DFT results

Crystal	Symmetry	Case	Functional	Remark	Result	lab value
trigonal niobium tantalum oxide (NbTa₂O₆)	P-3m1	+2.4% isotropic strain within the (0001) plane	revPBE	-	density of states within about 0.2 eV of the Fermi level 0.492 states/eV per atom	-
monoclinic NbW₂Ta intermetallic	P2/m	-	DFT-PBE	-	calculated band gap 0.00 eV	-
monoclinic BiSb₃SeTe₅	Cm	-3% isotropic strain within the (001) plane	HSE03	-	calculated smallest direct gap 0.468 eV	-
face-centered tetragonal In	-	-	revPBE	doubtful: it includes the strain energy of another functional's geometry	energy relative to the R-3m structure -14.44 meV/atom	-
tin bismuth indium telluride (SnBiInTe₄)	-	nanosheet, in-plane ε_xx = ε_yy = +1.5%	TPSS	doubtful	ionization potential 5.01 eV	-
hexagonal TiNi intermetallic	P-6m2	-	DFT-PBE	-	volume 13.8 Å³ per atom	TiNi (P21/m): volume = 13.73 Å³/atom (diffraction)
CoNi3SiGe3	Pm	+6.75% shear strain between [100] and [010]	DFT-PBE	-	density of states within about 0.2 eV of the Fermi level 0.329 states/eV per atom; energy relative to the unstrained cell 23.16 meV/atom; shear stress 8.237 GPa	-
hcp Al	P63/mmc	-	EAM (force field)	-	shear modulus (Hill average) 22.43 GPa; Young's modulus (Hill average) 60.96 GPa; elastic constant C11 117.0 GPa; elastic constant C12 61.02 GPa; elastic constant C13 44.09 GPa; elastic constant C33 118.2 GPa	Al (Fm-3m): shear modulus = 25 GPa (approximate), Young's modulus = 70 GPa (bulk)
CuPt-ordered In₂PAs	-	-	PET-OMat-S (machine-learned potential)	-	shear modulus (Hill average) 28.63 GPa; Young's modulus (Hill average) 72.72 GPa; elastic constant C11 96.86 GPa; elastic constant C12 33.60 GPa; elastic constant C13 27.54 GPa; elastic constant C33 103.6 GPa	-
tetragonal GeO	P4/nmm	-	GW (G0W0@PBE)	-	calculated smallest direct gap 2.518 eV	-
rhombohedral lead silicide (Pb₃Si₅)	R3m	-	DFT-PBE	-	volume 28.0 Å³ per atom	-
GeP	-	sheet, +2.25% biaxial strain in its plane	DFT (LDA)	-	energy relative to the unstrained cell 9.663 meV/atom; mean in-plane stress, positive in tension 2.117 N/m	-
beta-Si₃N₄	-	+1% isotropic strain within the (11-20) plane	GFN1-xTB (tight binding)	-	hole mass (harmonic mean over directions) 1.672 m_e; energy relative to the unstrained cell 2.420 meV/atom; mean in-plane stress, positive in tension 3.391 GPa	-
orthorhombic magnesium cadmium zinc oxide (MgCdZn₂O₄)	Amm2	+2.4% (001) biaxial strain, out-of-plane dimension fixed	DFT-PBE	-	hole mass (harmonic mean over directions) 0.487 m_e; energy relative to the unstrained cell 11.40 meV/atom; mean in-plane stress, positive in tension 5.336 GPa	-
rhombohedral TaSiC₂	R3m	under uniaxial strain of -1.6% in the [1-100] direction	DFT-r2SCAN	-	mean transverse strain 0.362 %	-
monoclinic Fe₂BaP₂Cl₂	C2/m	-	PBEsol+U	-	largest spin moment on one atom 2.598 μB	-
BeS2	Cccm	+3% biaxial strain in the (001) plane	PET-OMat-S (machine-learned potential)	-	energy relative to the unstrained cell 12.91 meV/atom; mean in-plane stress, positive in tension 3.067 GPa	-
rhombohedral GeSi₄C₅	R3m	-	DFT-PBE	-	lattice constant a 3.125 Å; lattice constant c 38.40 Å; density 3.758 g/cm³; mean distance to the nearest neighbour 1.904 Å; shortest distance from Ge to its first shell of neighbours 1.940 Å; longest distance from Ge to its first shell of neighbours 2.002 Å	-
GaBNAs	P-6m2	-	PET-MAD-S 1.6+D3(BJ) (machine-learned potential)	-	volume 16.1 Å³ per atom	-
monoclinic InAl₅N₄As₂	Cm	-	DFT (LDA)	-	formation energy -0.76 eV per atom	-
monoclinic ZrGeSiO₆	P2	-	DFT-PBE	-	volume 18.6 Å³ per atom	-
trigonal CoRuNi intermetallic	P3m1	-	MACE-MPA-0 (machine-learned potential)	-	elastic constant C44 113.4 GPa; highest zone-centre vibration of the computed cell 239.8 cm⁻¹; Poisson's ratio (Hill average) 0.269; longitudinal speed of sound in a polycrystal 6.300 km/s; transverse speed of sound in a polycrystal 3.541 km/s; elastic Debye temperature 509.6 K	-
KCdI3	Pm-3m	-	DFT-r2SCAN	-	density 4.214 g/cm³; mean distance to the nearest neighbour 3.217 Å; lattice constant a 5.941 Å; mean distance from the Cd site to its 6 nearest neighbours 2.971 Å	-
orthorhombic Pd₂GeSi	Pmn2₁	under uniaxial strain of +1% in the [010] direction	DFT-PBE	-	density of states within about 0.2 eV of the Fermi level 0.261 states/eV per atom; energy relative to the unstrained cell 0.523 meV/atom; uniaxial stress, positive in tension 1.137 GPa	-
Co3Ag	P-6m2	-	DFT-r2SCAN	-	density of states within about 0.2 eV of the Fermi level 0.783 states/eV per atom; mean Fermi velocity 3.300 10⁵ m/s; spin polarisation near the Fermi level -68.12 %; largest spin moment on one atom 1.866 μB	-
Ga4NP3	P-4m2	+4.5% shear strain between [100] and [001]	revPBE+D3(BJ)	-	mean electron effective mass 0.10 electron masses	-
K4ZnCSe	R3m	-	DFT-PBE	-	lattice constant a 5.535 Å; lattice constant c 25.39 Å; density 2.312 g/cm³; mean distance to the nearest neighbour 2.700 Å; shortest distance from K to its first shell of neighbours 2.828 Å; longest distance from K to its first shell of neighbours 4.096 Å	-
hexagonal BaAu₅ intermetallic	P6/mmm	under uniaxial strain of +1.5% in the [1-100] direction	DFT (LDA)	doubtful: the k-mesh, or the interpolation on it, may be too coarse	density of states within about 0.2 eV of the Fermi level 0.473 states/eV per atom	-
tetragonal lithium lanthanum vanadium oxide (LiLaVO₄)	P4/nmm	AFM stacking of FM (100) layers	DFT-PBE	-	density 5.134 g/cm³; mean distance to the nearest neighbour 2.027 Å	-
tetragonal hafnium molybdenum sulfide (HfMoS₅)	I4mm	-	DFT-PBE	-	volume 34.6 Å³ per atom	-
tetragonal ScP₂S₄I	P4/mmm	-	DFT-r2SCAN	-	density of states within about 0.2 eV of the Fermi level 0.269 states/eV per atom	-
Mg2ZnO3	P-3m1	-1.2% biaxial strain in the (0001) plane	DFT (LDA)	-	volume 9.2 Å³ per atom	-